Calculated properties

Ag1 In1 Te4 Zn2 [I$\bar{4}$2m]
functional: r²SCAN+rVV10
E$_f$: -0.42 eV atom⁻¹

Mo16 Rh1 W15 [F$\bar{4}$3m]
functional: r²SCAN
E$_f$: 0.02 eV atom⁻¹

(111) Ga2 O1 Ti6 surface [Fm$\bar{3}$m]
functional: the study of a molecule's splitting in DFT (r²SCAN, on a path from the gas that only a learned potential relaxed)
remark: on (111)
E$_a$(H$_2$(g) dissociative adsorption, r2SCAN): 0 eV

Mo1 Se1 Te1 [P$\bar{3}$m1]
functional: optB86b-vdW
sliding energy barrier: 2.01 meV/Å^2
interlayer slip barrier (harder-to-shear interface if there are two): 4.83 meV/Å^2

CaGd2BeO5 [Pna21], (011) surface
functional: r²SCAN
surface formation energy: 1.42 J/m²

(10$\bar{1}$0) NiAs-type CuSn surface
functional: r²SCAN
ΔE$_{ads}$ of undissociated H$_2$O at the r²SCAN level: -0.20 eV

Al3 Ga1 P4 [P$\bar{4}$3m], $\mathrm{Li_{Ga}}$
functional: the study of a defect (r²SCAN, against HSE06's band edges, with one trapped carrier's self-interaction removed)
defect formation energy for a midgap Fermi level, minimized over the allowed atomic chemical potentials: 1.95 eV

O7 Sc2 Ti2 [Fd$\bar{3}$m]
functional: HSE
calculated bandgap energy: 3.97 eV

orthorhombic ZnGeN$_2$, ISPIN = 1
functional: r²SCANh
calculated bandgap energy: 3.13 eV
experiment: ZnGeN2 (Pna21): band gap 3.4 eV (vapor-liquid-solid grown, photoluminescence)

Ba1 Cl3 H1 [P2$_1$/c]
functional: r²SCAN+rVV10
rigidity modulus: 9 GPa
Young's modulus: 23 GPa

Bi1 Ho1 S3 [Pnma]
functional: r²SCAN+rVV10
V/N: 22.8 Å³ per atom

W15FeB16 [C2]
functional: r²SCAN
calculated bandgap energy: 0.00 eV

Ca16 Ge15 N32 Si1 [I$\bar{4}$]
functional: r²SCANh
calculated band gap with SOC: 4.19 eV
volumetric mass density: 4.41 g/cm3
decomposition energy (negative if stable): 10 meV/atom

Cu1 K1 Se1 [P6$_3$/mmc]
functional: r²SCAN+rVV10
V/N: 23.6 Å³ per atom
experiment: volume 24.06 Å³/atom (diffraction)

(10$\bar{1}$2) Hf1 K2 O3 surface [P6$_3$/mcm]
functional: r²SCAN
surface formation energy: 0.70 J/m²

(041) Ga1 Hf2 Rh5 surface [Pbam]
functional: r²SCAN
surface formation energy: 2.25 J/m²